Task: estimate the SCAN result for ScCu2Si2 in I4/mmm.
Answer: ΔH<sub>f</sub> -0.54 eV atom⁻¹

Q: What does r2SCAN give for quartz (silica) in P3<sub>2</sub>21, No. 154?
A: The atomic volume is 12.6 A^3/atom.
Measurements on it find a volume of 12.58 Å³/atom (298 K, diffraction).

Task: estimate the SG4 result for FrK<sub>2</sub>F<sub>3</sub> in P-3m1, No. 164 (+2.4% uniaxial deformation along [0001], cell otherwise fixed).
Answer: lowest q = 0 optical phonon frequency ν<sub>opt</sub> (minus sign if imaginary) 45.00 cm⁻¹, mean high-frequency relative permittivity 2.225, n<sub>avg</sub> (long-wavelength limit, mean over directions) 1.492 and linear birefringence (e-ray index minus o-ray index) -0.034

Task: estimate the PBEsol result for GaAlB2Sb4 in Amm2.
Answer: lowest q = 0 optical phonon frequency ν<sub>opt</sub> (minus sign if imaginary) 50.10 cm⁻¹, mean phonon thermal conductivity κ<sub>ph</sub> at a temperature of 300 K 32.35 W/(m K) and directionally averaged lattice thermal conductivity at room temperature without isotope scattering 33.71 W/(m K)

Q: What does OFR2 give for Be<sub>2</sub>SeTe in I-42d, No. 122 (+2.25% biaxial strain in (100), no Poisson relaxation)?
A: The strain energy per atom is 9.196 meV/atom and the average in-plane stress (σ<sub>xx</sub> + σ<sub>yy</sub>)/2 (tensile > 0) is 3.246 GPa.

Q: What does r2SCAN give for HgZn<sub>7</sub>S<sub>6</sub>Te<sub>2</sub> in P3m1, No. 156 (+3% equibiaxial strain in (0001))?
A: The calculated band gap E<sub>g</sub> is 0.58 eV.

Task: estimate the LDA result for magnesium metagermanate (MgGeO<sub>3</sub>) in C2/m, No. 12 (remark: doubtful: it includes the strain energy of another functional's geometry).
Answer: ΔH<sub>f</sub> -2.44 eV atom⁻¹
When MgGeO3 (phase not stated) is measured, the formation enthalpy is -1208.3 kJ/mol (298 K).

Q: What does HSE06 give for FeCu<sub>4</sub>S<sub>4</sub> in I-42m, No. 121 (ε_[001] = +1%, uniaxial)?
A: The calculated band gap E<sub>g</sub> is 0.00 eV.